Computed values

* Hf6AuSn in Pm-3, #200: HSE06 V/N 21.1 A^3/atom
* orpiment (diarsenic trisulfide) in P21/c, #14: HISS+SOC theoretical band gap 3.12 eV [measured: band gap 2.5 eV (monoclinic)]
* CaSnS2 in P4/nmm, #129, relaxed from the Pmn2_1 phase: SCAN0 V/N 24.2 A^3/atom
* Ta3ZrW2 in P4/mmm, +3% uniaxial strain along [001]: vdW-DF3-opt1 V/N 17.9 A^3/atom
* Fe2Al in I4/mmm: HSE06 (remark: doubtful: it relaxed to a cell whose proportions differ from the given one's by over 8%) magnetization M 1.81 Bohr magnetons per atom
* Ru4NiPdAl4 in Amm2, -1% uniaxial strain along [001]: WC DOS near EF (about ±0.2 eV) 1.081 states/eV per atom
* CuAl2Se3I in Cm: r2SCAN+D3(BJ) theoretical lowest direct bandgap 1.652 eV
* TaNb3V4Al4 in Pmm2, +0.5% biaxial strain in the (001) plane: PET-MAD-S 1.6 (machine-learned potential) V/N 15.7 A^3/atom
* AgCuAl2 in R3m: PET-OMat-S (machine-learned potential) K0 99 GPa
* YVS4 in I41/a, #88: PBEsol me* 1.36 m_e
* Zr2CN4 in P-3m1, #164: HSE06 (remark: doubtful) V/N 12.5 A^3/atom
* Sn3S2I2 in C2/m, #12: PET-MAD-S 1.6 (machine-learned potential) arithmetic mean of the Voigt and Reuss shear moduli 10.72 GPa, E_VRH 26.84 GPa, maximum zone-centre phonon frequency ω_max of the modelled cell 246.5 cm-1, Poisson's ratio (Hill) 0.253, polycrystalline longitudinal elastic wave velocity vl 2.634 km/s, polycrystalline transverse sound velocity 1.516 km/s
* Ti2Zr2N in P4/mmm, #123: optPBE-vdW DOS near EF (about ±0.4 eV) 0.990 states/eV per atom
* Ca4Au4BiSb3 in P-43m, on the lattice of Sr4Au4BiSb3: r2SCAN lowest optical-branch frequency at the BZ center (negative for an imaginary mode) 34.00 cm-1
* LuAlTa2O8 in Cmmm, #65, constrained to the ScAlTa2O8 lattice: PBEsol theoretical lowest direct bandgap 2.364 eV
* wurtzite InAs in P63mc: PBEsol (remark: without LO-TO splitting) highest optical phonon frequency at Γ 213 cm-1 [measured: InAs (P63mc): highest zone-centre phonon 217.2 cm⁻¹ (nanostructure, 78 K, Raman scattering)]
* Ca2PtInN in P4/mmm, #123: PBEsol lowest optical-branch frequency at the BZ center (negative for an imaginary mode) 25.40 cm-1
* L12 Pt3Al: WC DOS near EF (about ±0.2 eV) 0.668 states/eV per atom, average electron speed at the Fermi level 3.835 10⁵ m/s
* CdSnCl6 in R-3, #148: r2SCAN (remark: doubtful) mh* (harmonic average over directions) 2.081 m_e
* SrBaCu2As2 in P-3m1, #164: WC V/N 23.3 A^3/atom
* Na2TlPO4 in I-42m: MACE-MPA-0 (machine-learned potential) (remark: without LO-TO splitting) highest optical phonon frequency at Γ 913 cm-1
* Ti4AuIn3 in P4/mmm, on the lattice of Zr4AuIn3: optB88-vdW DOS near EF (about ±0.2 eV) 1.105 states/eV per atom
* Zr2Zn2GaSn in P-6m2: r2SCAN DOS near EF (about ±0.2 eV) 0.283 states/eV per atom, directionally averaged bare plasma frequency 3.915 eV, ħω_p,ab 2.257 eV, Drude ħω_p (c-axis component) 5.982 eV, direction-averaged resistivity scaling figure of merit (ρ0λ) 20.49 10⁻¹⁶ Ω m², ρλ perpendicular to the c-axis 52.06 10⁻¹⁶ Ω m²
* RbSnInCl6 in P312: PBEsol a-axis length 7.037 Å, unit-cell parameter c 6.988 Å, crystallographic density Dx 2.946 g/cm3, average nearest-neighbour interatomic distance 2.648 Å, Cl–neighbour distance averaged over the 2 closest atoms 2.679 Å